{"compound": "Sn₅ZnO₆", "space_group": "Pm", "method": "PBE+D3(BJ)", "volume [Å³/atom]": 17.5}
{"compound": "HfZrTi₂O₈", "space_group": "Pm", "method": "DFT-PBEsol", "volume [Å³/atom]": 10.6}
{"compound": "BAlNSb", "space_group": "Pmm2", "method": "DFT-PBE", "volume [Å³/atom]": 14.9}
{"compound": "ThFe₄Al₈", "space_group": "I4/mmm", "system": "uniaxial strain ∥ [110]: +1.5%", "method": "MACE-MPA-0 (machine-learned potential)", "volume [Å³/atom]": 15.1}
{"compound": "TiSnSe4", "space_group": "P2/m", "system": "-2% biaxial strain in the (100) plane", "method": "r2SCAN+D3(BJ)", "volume [Å³/atom]": 23.9}
{"compound": "GaNbC2", "space_group": "P63mc", "method": "DFT-PBE", "volume [Å³/atom]": 13.6}
{"compound": "Sc₆AlN₇", "space_group": "C2/m", "method": "SevenNet-l3i5 (machine-learned potential)", "volume [Å³/atom]": 11.1}
{"compound": "ScIn₂AlO₆", "space_group": "R3", "system": "42% unlike-species pairs, R3 ordering", "method": "DFT-PBEsol", "volume [Å³/atom]": 11.3}
{"compound": "TaTi₂Al₆", "space_group": "C222", "method": "DFT-PBEsol", "volume [Å³/atom]": 16.5}
{"compound": "rock-salt TiC", "space_group": "Fm-3m", "method": "MS2", "volume [Å³/atom]": 10.1, "lab value": "volume = 10.13 Å³/atom (diffraction)"}
{"compound": "rock-salt lanthanum nitride", "space_group": "Fm3̄m", "system": "under biaxial strain of +1% in the (001) plane", "method": "MACE-MPA-0 (machine-learned potential)", "volume [Å³/atom]": 18.8, "lab value": "unstrained LaN (Fm-3m): volume = 18.50 Å³/atom (diffraction)"}
{"compound": "hcp manganese", "space_group": "P6₃/mmc", "method": "MEAM (force field)", "volume [Å³/atom]": 12.5, "lab value": "Mn (I-43m): volume = 12.20 Å³/atom (diffraction)"}
{"compound": "Sr3In3Si2TaO14", "space_group": "P321", "method": "DFT-PBEsol", "volume [Å³/atom]": 14.3}
{"compound": "TiW", "space_group": "R3", "method": "DFT-PBEsol", "volume [Å³/atom]": 15.9}
{"compound": "SrAl₂ZrO₆", "space_group": "P4/mmm", "system": "at 6 GPa", "method": "rigid-ion Morse (force field)", "volume [Å³/atom]": 9.9}
{"compound": "Ga₂CO", "space_group": "P3m1", "system": "at 5 GPa", "method": "PET-MAD-S 1.6 (machine-learned potential)", "volume [Å³/atom]": 11.9}